* GaAu<sub>6</sub>Sb (Pmm2, No. 25): DFT-PBEsol formation enthalpy -0.02 eV per atom
* ordered Bi<sub>2</sub>Se<sub>1.5</sub>Te<sub>1.5</sub>, two-dimensional structure: PBE+D4 electron affinity (EA) 4.80 eV
* ordered Al<sub>1.5</sub>Ga<sub>0.5</sub>O<sub>3</sub> (R3, No. 146), -1% biaxial strain in the (0001) plane: HSE06@PBE computed E<sub>gap</sub> 6.86 eV [expt.: Al1.5Ga0.5O3 (alloy, R-3c): band gap 7.88 eV (film, XPS energy-loss onset)]
* ZnCdMg<sub>2</sub>S<sub>4</sub> (P4mm, No. 99): DFT-PBE average electron effective mass 0.31 m_0